{"formula": "InVSe2", "sg": "P-6m2, #187", "case": "applied [0001]–[1-100] shear of +2.25%", "xc": "HSE06 hybrid DFT", "frequency of the lowest Γ-point optical mode (negative values denote imaginary frequencies) [cm^-1]": 23.43}
{"formula": "Cd2Be2SSe3", "sg": "Amm2", "xc": "HSE06 hybrid DFT", "V/N [Å³ per atom]": 21.6}
{"formula": "NaLi5O6", "sg": "Cm, #8", "xc": "r2SCAN meta-GGA", "one-third of the trace of the high-frequency dielectric tensor": 2.627, "long-wavelength index of refraction (isotropic average)": 1.621}
{"formula": "rhombohedral KNbO3", "sg": "R3m, #160", "case": "-0.5% equibiaxial strain in (10-10)", "xc": "r2SCAN meta-GGA", "c-axis length [angstrom]": 6.948, "calculated density [g/cm³]": 4.607, "mean nearest-neighbor separation [angstrom]": 2.064, "d_min(O–first shell) [angstrom]": 1.879, "maximum distance from O to its first-shell neighbors [angstrom]": 2.175, "out-of-plane strain ε⊥ for the (10-10) orientation [%]": 0.746, "measured": "unstrained KNbO3 (orthorhombic, Amm2): density 4.617 g/cm³"}
{"formula": "CaFeOSe", "sg": "P21, #4", "xc": "r2SCAN meta-GGA", "calculated energy band gap [eV]": 1.31, "measured": "CaFeOSe (Pnma): optical gap 1.83 eV (taking the gap as indirect, at room temperature, by optical absorption, on a single crystal)"}
{"formula": "Sr9P5N", "sg": "Cm, #8", "xc": "PET-OMat-S (machine-learned potential)", "highest zone-center phonon frequency of the computed cell [cm^-1]": 310.2}
{"formula": "InSe", "sg": "C2/m, #12", "case": "+0.75% equibiaxial strain in (100)", "xc": "HSE06+D3", "remark": "without LO-TO splitting", "highest Γ-point phonon frequency [cm^-1]": 227, "measured": "unstrained InSe (gamma (layered), R3m): highest zone-centre phonon 227 cm⁻¹ (Raman)"}
{"formula": "Ba10SbP7", "sg": "C2, #5", "xc": "DFT (PBEsol)", "remark": "doubtful", "one-third of the trace of the high-frequency dielectric tensor": 10.63, "long-wavelength index of refraction (isotropic average)": 3.260}
{"formula": "Ga4SnAs2Se", "sg": "I-42m, #121", "xc": "r2SCAN meta-GGA", "calculated density [g/cm³]": 5.247, "mean nearest-neighbor separation [angstrom]": 2.505, "lattice constant a [angstrom]": 5.807, "c-axis length [angstrom]": 11.76, "⟨d⟩ from the As site to its 4 NNs [angstrom]": 2.484}
{"formula": "PtPdNi2Si2", "sg": "P3m1", "xc": "PET-OMat-S (machine-learned potential)", "compression modulus [GPa]": 140}
{"formula": "TaAg2Al3", "sg": "P4mm, #99", "xc": "DFT (PBEsol)", "remark": "without LO-TO splitting", "highest Γ-point phonon frequency [cm^-1]": 298}
{"formula": "Zr2HgN", "sg": "Cmcm, #63", "xc": "HISS", "electronic density of states near the Fermi level (within about 0.2 eV) [states/eV per atom]": 0.344}
{"formula": "SrCaNiGa", "sg": "R3m, #160", "xc": "SevenNet-l3i5 (machine-learned potential)", "remark": "without LO-TO splitting", "highest Γ-point phonon frequency [cm^-1]": 221}
{"formula": "Lu6TeO12", "sg": "R-3, #148", "xc": "PBEsol+SOC", "calculated direct band gap [eV]": 2.380}
{"formula": "SrCaSb", "sg": "I4/mmm, #139", "case": "under 4 GPa", "xc": "BEEF-vdW", "remark": "without LO-TO splitting", "highest Γ-point phonon frequency [cm^-1]": 224}
{"formula": "Ca4Zn4S5Se3", "sg": "P3m1, #156", "xc": "SCAN+rVV10", "electron band mass [m₀]": 0.27}